Calculated properties

At the DFT-LDA level, InN₂Sc (space group No. 59) shows a mean electron effective mass of 0.66 electron masses.
According to r2SCAN meta-GGA, InGa4As4P (space group I-4) (remark: doubtful: it includes the strain energy of another functional's geometry) has an energy of mixing from InGa4As5 and InGa4P5 in the I-4 structure of 3.772 meV/atom.
According to DFT-LDA, romarchite (OSn) has a volume of 16.7 Å³ per atom. In experiments on it, the volume is 18.13 Å³/atom (296 K, diffraction).
At the DFT (PBEsol) level, a (1 1 0)-oriented cubic GaN surface (slab thickness = 4.8 Å) shows an electron affinity of 4.34 eV. In experiments on GaN (P63mc), the electron affinity is 4 eV.
At the MACE-MPA-0 (machine-learned potential) level, a (0 1 0)-oriented Ca₂O₄Sn surface (space group No. 55) (slab thickness = 9.7 Å) shows a surface energy of 1.29 J/m².
At the DFT (PBE) level, Hf₂O₈TiZr (space group No. 121) shows a static dielectric constant of 52.7.
At the optB88-vdW level, a (0 1 0)-oriented HfN₃Zr₂ surface (space group No. 12) (slab thickness = 14.4 Å) shows a density of states within about 0.2 eV of the Fermi level of 0.367 states/eV per atom.
According to MACE-MPA-0 (machine-learned potential), WS2 (space group P63/mmc) (remark: doubtful: it includes the strain energy of another functional's geometry) has a formation energy of -0.80 eV per atom. When WS2 (P63/mmc) is measured, the formation enthalpy is -62 kcal/mol, or -0.896 eV/atom (298 K).
At the DFT (PBE) level, a Re-on-W substitution (Re_{W}) in BrSW (space group No. 216) (1/8 substitution) shows a lattice constant a of 10.08 Å, a mean distance from the doped site to its 3 nearest neighbours of 2.344 Å and a change in volume per atom of 0.597 %.
According to PW91, a (0 1 0)-oriented GeNi₂Si surface (space group No. 11) (slab thickness = 6.8 Å) has a density of states within about 0.2 eV of the Fermi level of 0.441 states/eV per atom.
According to PET-MAD-S 1.6 (machine-learned potential), a (0 1 0)-oriented GeSiW surface (space group No. 59) (slab thickness = 4.0 Å) has a surface energy of 1.66 J/m².
At the DFT (PBEsol) level, Li₂Si₃Zn (space group No. 156) (remark: doubtful: it includes the strain energy of another functional's geometry) shows a formation energy of -0.15 eV per atom.
At the DFT (PBEsol) level, Ag2NiSn (space group P4/nmm) shows a formation energy of -0.06 eV per atom.
According to r2SCAN meta-GGA, a Ta-on-Nb substitution (Ta_{Nb}) (4-fold site) in Ga₂Nb₃ (space group No. 127) (1/18 substitution) has a density of states within about 0.4 eV of the Fermi level of 0.387 states/eV per atom.
According to DFT-LDA, a (1 0 0)-oriented Mg₄O₅Zn surface (space group No. 12) (slab thickness = 12.9 Å) has an ionization potential of 4.61 eV.
According to rSCAN, a (1 1 0)-oriented rock-salt InP surface (slab thickness = 3.9 Å) (remark: doubtful: it includes the strain energy of another functional's geometry) has a surface energy of 0.53 J/m². Measurements on InP (F-43m) find a surface energy of 0.86 J/m² ((110) face, fracture surface energy).
At the PBE0@PBE level, a sheet of Pb3SnO4 (space group Pm) (2 layers) shows a computed smallest direct gap of 3.234 eV.
According to PBE+D3, the neutral Zn vacancy (V_{Zn}) (site 2 of 4) in CdMgO₆Zn₄ (space group No. 156) (calculated in a cell of 36 atoms) (remark: doubtful: the moment doesn't fit the electron count, so bands are partly filled on this k-mesh) has a net spin moment of the cell of 1.724 μB and a largest spin moment on one atom of 0.380 μB.
At the DFT (PBEsol) level, a neutral Sb-on-Nb antisite defect (Sb_{Nb}) in half-Heusler FeNbSb (relative to the pure elements, supercell of 24 atoms) (remark: doubtful: it includes the strain energy of another functional's geometry) shows a formation energy of 1.57 eV.
At the DFT-LDA level, AgAl (space group No. 166) (remark: doubtful) shows a mean Fermi velocity of 8.485 10⁵ m/s.
According to DFT-LDA, a (1 1 0)-oriented L21 Fe₂MnSi surface (slab thickness = 5.8 Å) has a surface energy of 2.90 J/m².
At the PBE+D3(BJ) level, a Pb-on-Ga substitution (Pb_{Ga}) (site 1 of 3) in Ga₃InTe₄ (space group No. 156) (1/12 substitution) shows a substitution energy of 1.15 eV.
According to DFT (PBEsol), a Zn-on-Al substitution (Zn_{Al}) in AlGaIn₂O₆ (space group No. 187) (1/4 substitution) has a lattice constant a of 3.311 Å, a lattice constant c of 11.99 Å, a mean distance from the doped site to its 5 nearest neighbours of 2.007 Å and a change in volume per atom of 1.136 %.
According to AM05, a neutral H interstitial in Sn2GeSiO8 (space group Cmmm) (24-atom cell, from the pure elements) (remark: doubtful: it includes the strain energy of another functional's geometry) has a formation energy of 0.71 eV.